1. MnWO4 (space group P2/c), (001) surface, 5.0 Å film: PBEsol largest spin moment on one atom 4.324 μB
2. hexagonal NbCrGe (space group P-62m), (10-10) facet, film 11.6 angstroms in thickness: PET-OMAD-S (machine-learned potential) surface energy 2.60 J/m2
3. hexagonal CaIn2 (space group P6_3/mmc), (11-20) facet, film 7.3 angstroms in thickness: LDA work function 3.68 eV
4. orthorhombic TiSi (space group Cmmm), (010) facet, film 6.3 angstroms in thickness: PBE density of states within about 0.2 eV of the Fermi level 0.748 states/eV per atom
5. orthorhombic Ga2AlAs3 (space group Imm2): PBE (remark: doubtful: it includes the strain energy of another functional's geometry) formation energy -0.38 eV/atom
6. TiVCN (space group P4/mmm): PET-MAD-S 1.6 (machine-learned potential) volume 9.3 Å³/atom
7. rhombohedral ZnCdSc4O8 (space group R3m): PBEsol (remark: doubtful) hole mass (harmonic mean over directions) 2.071 m_e
8. RbZn4As3 (space group P4/mmm), Te substituting for As (8-fold site), 1 in 12: r2SCAN lattice constant a 4.241 Å, lattice constant c 10.31 Å, mean distance from the doped site to its 8 nearest neighbours 2.867 Å, change in volume per atom 3.237 %
9. rock-salt SrO (space group Fm-3m): PBE+D3(BJ) volume 17.2 Å³/atom; vs measured: volume = 17.19 Å³/atom (298 K, diffraction)
10. face-centered cubic Rh: PBEsol bulk modulus 297 GPa; vs measured: bulk modulus = 270.4 GPa (298 K, isothermal)
11. cubic V4Fe4Bi3Sb (space group P-43m): TPSS (remark: doubtful: it includes the strain energy of another functional's geometry) energy of mixing from VFeSb and VFeBi in the F-43m structure 3.906 meV/atom
12. hexagonal CaMg2 (space group P6_3/mmc): MEAM (force field) volume 27.2 Å³/atom; vs measured: volume = 28.74 Å³/atom (293 K, diffraction)